First-principles data

Ti4TaNbMo6 (Cm)
functional: AM05
density of electronic states g(E) within roughly 0.4 eV on either side of the Fermi level: 0.919 states/eV per atom

BaAlSb2O8 (P-3m1)
functional: DFT-r2SCAN
density of electronic states g(E) within roughly 0.4 eV on either side of the Fermi level: 0.775 states/eV per atom

SnPb5C2 (I-4)
functional: HSE12s
density of electronic states g(E) within roughly 0.4 eV on either side of the Fermi level: 0.204 states/eV per atom

ZrPtGa$_{2}$ (Cmcm, orthorhombic)
functional: DFT-PBEsol
density of electronic states g(E) within roughly 0.4 eV on either side of the Fermi level: 0.415 states/eV per atom
polycrystalline shear modulus in the Voigt-Reuss-Hill approximation: 65.13 GPa
isotropic Young's modulus in the Voigt–Reuss–Hill (VRH) scheme: 171.8 GPa
Voigt-Reuss-Hill Poisson ratio ν$_{VRH}$: 0.319
v$_{L}$ (polycrystal): 4.779 km/s
transverse acoustic velocity v$_{T}$ in polycrystalline form: 2.466 km/s

CeCuAl$_{3}$ (Fmm2, orthorhombic)
functional: DFT-r2SCAN
density of electronic states g(E) within roughly 0.4 eV on either side of the Fermi level: 0.516 states/eV per atom
electron spin polarization in an energy window around E$_{F}$: 46.18 %
largest local spin magnetic moment μ$_{spin}$: 0.899 μB
observed: CeCuAl3 (I4mm): ordered moment = 0.28 μB (for Ce, the largest in an amplitude-modulated structure, below 2.7 K, by neutron diffraction, on a single crystal)

MgLaY (I4mm, tetragonal), [110], [001] shear strain component = +3.38%
functional: HSE12
density of electronic states g(E) within roughly 0.4 eV on either side of the Fermi level: 0.909 states/eV per atom
strain energy E$_{s}$: 3.734 meV/atom
shearing stress: 1.136 GPa

ordered Ba$_{0.5}$Sr$_{0.5}$InO$_{3}$ (Fm$\bar{3}$m, cubic)
functional: SOGGA
density of electronic states g(E) within roughly 0.4 eV on either side of the Fermi level: 0.809 states/eV per atom
polycrystalline shear modulus in the Voigt-Reuss-Hill approximation: 51.22 GPa
isotropic Young's modulus in the Voigt–Reuss–Hill (VRH) scheme: 133.6 GPa
highest zone-center phonon frequency of the computed cell: 682.2 1/cm
Voigt-Reuss-Hill Poisson ratio ν$_{VRH}$: 0.305
v$_{L}$ (polycrystal): 5.370 km/s

Ir$_{2}$CdGa (Cmmm, orthorhombic)
functional: MS-B86bl
density of electronic states g(E) within roughly 0.4 eV on either side of the Fermi level: 0.447 states/eV per atom

AlGa$_{3}$N$_{3}$As (Cm, monoclinic)
functional: AM05
density of electronic states g(E) within roughly 0.4 eV on either side of the Fermi level: 0.063 states/eV per atom

Mo5WPt2 (C2/m)
functional: DFT-PBEsol
density of electronic states g(E) within roughly 0.4 eV on either side of the Fermi level: 0.829 states/eV per atom
polycrystalline shear modulus in the Voigt-Reuss-Hill approximation: 110.8 GPa
isotropic Young's modulus in the Voigt–Reuss–Hill (VRH) scheme: 294.2 GPa
highest zone-center phonon frequency of the computed cell: 232.6 1/cm
ΔE$_{mix}$ vs. P2/m Mo$_{3}$Pt and P2/m W$_{3}$Pt: -3.553 meV/atom
Voigt-Reuss-Hill Poisson ratio ν$_{VRH}$: 0.327

B2 NiAl
functional: DFT (LDA)
density of electronic states g(E) within roughly 0.4 eV on either side of the Fermi level: 0.422 states/eV per atom

TaWV2S8 (Pmm2)
functional: DFT (LDA)
density of electronic states g(E) within roughly 0.4 eV on either side of the Fermi level: 0.597 states/eV per atom
electron spin polarization in an energy window around E$_{F}$: -0.52 %
largest local spin magnetic moment μ$_{spin}$: 0.279 μB

Sc$_{2}$Al$_{2}$AsS$_{3}$ (Imm2, orthorhombic)
functional: HSE12
density of electronic states g(E) within roughly 0.4 eV on either side of the Fermi level: 0.397 states/eV per atom
highest zone-center phonon frequency of the computed cell: 307.6 1/cm
ΔE$_{mix}$ vs. I4/mmm Sc$_{4}$AsS$_{3}$ and I4/mmm Al$_{4}$AsS$_{3}$: 97.68 meV/atom

C$_{4}$Nb$_{7}$Mo (P3m1, trigonal)
functional: vdW-DF-cx
density of electronic states g(E) within roughly 0.4 eV on either side of the Fermi level: 0.494 states/eV per atom

CoPtCu$_{10}$ (C2/m, monoclinic), at p = 3 GPa
functional: DFT (LDA)
density of electronic states g(E) within roughly 0.4 eV on either side of the Fermi level: 0.596 states/eV per atom
electron spin polarization in an energy window around E$_{F}$: -41.43 %
largest local spin magnetic moment μ$_{spin}$: 1.135 μB

SrFeMnSi$_{2}$ (I$\bar{4}$m2, tetragonal)
functional: DFT-PBEsol
density of electronic states g(E) within roughly 0.4 eV on either side of the Fermi level: 0.703 states/eV per atom
electron spin polarization in an energy window around E$_{F}$: -35.50 %
highest zone-center phonon frequency of the computed cell: 407.3 1/cm
largest local spin magnetic moment μ$_{spin}$: 2.037 μB